With GGA-PBE, we obtain for C15 MgZn2 (Fd-3m) a density of states N(E) averaged over approximately E$_{F}$ ± 0.4 eV of 0.296 states/eV per atom.
With GGA-PBE, we obtain for TaWO$_{4}$ (010) (Cmmm) (10.7 Å thick) a specific surface energy of 1.38 J m-2.
Measurements on SiC (F-43m) find a shear modulus of 168 GPa (β, ZnS type), a Young's modulus of 400 GPa (β, ceramic), a Poisson's ratio of 0.2 (chemical vapour deposited) and a longitudinal speed of sound of 11.2 km/s (cubic). Measurements on SiC (phase not stated) find a transverse speed of sound of 7.5 km/s (ceramic, 298 K, hot-pressed). Calculations on 3C-SiC with r²SCAN yield an arithmetic mean of the Voigt and Reuss shear moduli of 204.5 GPa, a polycrystalline Young's modulus (Hill) of 471.8 GPa, a mixing energy relative to C and Si in the Fd$\bar{3}$m structure of -361.6 meV atom⁻¹, a Poisson's ratio (Voigt–Reuss–Hill average) of 0.154, a longitudinal acoustic velocity (polycrystalline average) of 12.45 km/s and a transverse wave speed c$_{T}$ in a polycrystalline solid of 7.964 km/s.
Calculations on a (001) film of SiO2 (about 9 Å thick, with Se for the outermost O) with GGA-PBE yield an ionization potential (IP) of 6.45 eV.
With rev-vdW-DF2, we obtain for a neutral Cr-on-Mo antisite defect (site 1 of 2) in Mo$_{3}$CrN$_{4}$ (P$\bar{6}$m2) (32-atom simulation cell) (remark: doubtful) a density of states N(E) averaged over approximately E$_{F}$ ± 0.4 eV of 0.590 states/eV per atom.
With GGA-PBE, we obtain for Be$_{4}$MnRu (P6$_{3}$mc) an a of 4.289 angstrom and a unit cell dimension c of 7.022 angstrom.
Calculations on LiAgCl$_{2}$ (110) (P4/mmm) (10.7 Å thick) with GGA-PBEsol yield a computed lowest direct bandgap of 2.647 eV.
Calculations on the (11-20) surface of GaAl2P3 (P3m1) (3.9 Å film) with GGA-PBE yield an ionization potential (IP) of 5.87 eV.
With HSE06@PBE, we obtain for GaAlN$_{2}$ (P3m1) a computed largest eigenvalue gap in the neighborhood of the Fermi level of 3.687 eV and a computed energy separation between the highest filled and lowest empty states of 3.687 eV.
With GGA-PBE, we obtain for InAs (Imm2) (at a (110) biaxial strain of +2.25%) an a of 4.319 angstrom, a lattice constant b of 4.463 angstrom and a unit cell dimension c of 6.312 angstrom.
With GGA-PBEsol, we obtain for a neutral B vacancy in LiBO2 (P21/c) (32-atom cell) an average outward movement of the atoms coordinating the defect site of -0.257 angstrom and a maximum host-atom displacement Δr$_{max}$ of 0.926 angstrom.
Calculations on CsCl-type CoTi (110) (8.4 Å thick) with GGA-PBE yield a net magnetization of 0.10 Bohr magnetons per atom.
With GGA-PBEsol, we obtain for a neutral Ge-on-Si antisite defect in Ge$_{5}$Si (Cm) (biaxially strained by +1.5% in the (11$\bar{2}$0) plane ({110} in cubic notation), cell of 24 atoms, germanium-rich conditions) a defect formation energy of 0.09 eV.
With LDA, we obtain for a neutral I vacancy defect (site 4 of 6) in Pb$_{2}$ClI$_{3}$ (P3m1) (36-atom simulation cell) (remark: doubtful: the moment doesn't fit the electron count, so bands are partly filled on this k-mesh) a computed largest eigenvalue gap in the neighborhood of the Fermi level of 1.174 eV and a computed energy separation between the highest filled and lowest empty states of 0.000 eV.
Calculations on CoAl$_{7}$ (P$\bar{1}$) with GGA-PBEsol yield a density of states N(E) averaged over approximately E$_{F}$ ± 0.4 eV of 0.451 states/eV per atom.
Calculations on the neutral Ga self-interstitial in GaN (36-atom simulation cell) with GGA-PBEsol yield a maximum host-atom displacement Δr$_{max}$ of 0.879 angstrom.
Experimentally, bulk AgCl (Fm-3m) has a smallest direct gap of 5.1 eV (roughly, at an unstated temperature, from the absorption edge). With PW91, we obtain for rock-salt AgCl (001) (Fm$\bar{3}$m) (16.3 Å thick) a computed lowest direct bandgap of 2.216 eV.
Calculations on Ga$_{3}$PAs$_{2}$ (010) (Imm2) (11.8 Å thick) with HSE06@PBE yield an EA of 3.79 eV.
With PBEsol+D3(BJ), we obtain for β-Sn$_{3}$N$_{4}$ (0001) (8.6 Å thick) (remark: doubtful: the cell's symmetry or starting geometry may have kept it from a lower structure) an EA of 5.75 eV.
Calculations on a neutral Al vacancy defect (site 2 of 2) in hexagonal tungsten bronze-type AlF$_{3}$ (24-atom simulation cell) with GGA-PBEsol yield a net spin magnetization integrated over the cell of 3 Bohr magnetons and a largest on-site spin moment of 0.380 Bohr magnetons.
In experiments on bulk ZrO2 (P21/c), the band gap is 5.5 eV. With HSE06@PBE, we obtain for m-ZrO$_{2}$ (001) (10.4 Å thick) a computed E$_{g}$ of 5.50 eV.
Calculations on RuAl$_{2}$Co (110) (Fm$\bar{3}$m) (4.1 Å thick) with GGA-PBEsol yield a computed E$_{g}$ of 0.00 eV.
With GGA-PBE, we obtain for the neutral Nb self-interstitial in LaYNb$_{2}$O$_{8}$ (C2) (24-atom host supercell, chemical potentials taken from the elemental phases) a defect formation energy of 2.83 eV.
Calculations on a neutral Sb vacancy defect (site 2 of 2) in AgAlSb$_{4}$O$_{12}$ (P2/m) (36-atom simulation cell) with r²SCAN (remark: doubtful) yield a density of states N(E) averaged over approximately E$_{F}$ ± 0.4 eV of 0.432 states/eV per atom.
With HSE06@PBE, we obtain for a two-dimensional (2D) nanosheet of SnSeS (P1) (2-layer-thick film) (remark: doubtful) an ionization potential (IP) of 6.84 eV.
With HSE06@PBE, we obtain for LuInGaAlO$_{6}$ (Cm) a computed E$_{g}$ of 3.94 eV.
Calculations on MgZn$_{2}$O$_{3}$ (010) (Imm2) (4.9 Å thick) with GGA-PBE yield a specific surface energy of 0.94 J m-2.
Calculations on Ti2CN (R-3m) with GGA-PBEsol yield a volume of 9.6 A^3/atom.
With WC, we obtain for a (110) film of Ni (about 7 Å thick, with Pt for the outermost Ni) a density of states N(E) averaged over approximately E$_{F}$ ± 0.2 eV of 1.768 states/eV per atom, a spin polarization near E$_{F}$ of -49.83 % and a largest on-site spin moment of 0.718 Bohr magnetons.
When TiSi2 (Fddd) is measured, the work function is 3.95 eV. With GGA-PBE, we obtain for C49 TiSi$_{2}$ (001) (Cmcm) (8.9 Å thick) a workfunction of 4.31 eV.
In the lab, Bi2S3 (Pnma) shows a volume of 25.35 Å³/atom (diffraction). Calculations on bismuthinite (Bi$_{2}$S$_{3}$) (Pnma) with PBE+D3(BJ) yield a volume of 24.3 A^3/atom.
With PET-MAD-S 1.6+D3(BJ) (machine-learned potential), we obtain for TiSiC$_{2}$ (R3m) a volume of 11.5 A^3/atom.